Computed values

Y2CH2 (P-3m1)
functional: r2SCAN meta-GGA
mean atomic volume: 14.0 Å³/atom
experiment: volume = 13.88 Å³/atom (diffraction)

NbO2F (Pmma)
functional: r2SCAN+rVV10
total magnetic moment per atom: 0.00 μB/atom

BeCs2SiO4 (C2)
functional: r2SCAN+rVV10
shear elastic modulus: 17 GPa
E-modulus: 44 GPa

cubic quadruple perovskite Mn7CaO12
functional: r2SCAN+U
total magnetic moment per atom: 1.35 μB/atom

BeMgH4 (Cmcm)
functional: r2SCAN meta-GGA
mean atomic volume: 8.9 Å³/atom

MnRbO2 (P21/m)
functional: r2SCAN+U+rVV10
mass per unit volume: 4.66 g/cm3
signed distance to the hull of all other phases (positive above): 46 meV/atom

Li2ICl (P-4m2)
functional: HSE06 hybrid DFT
calculated E_gap: 5.07 eV

AlPb2F7 (Cc)
functional: DFT (PBE)
mean atomic volume: 15.7 Å³/atom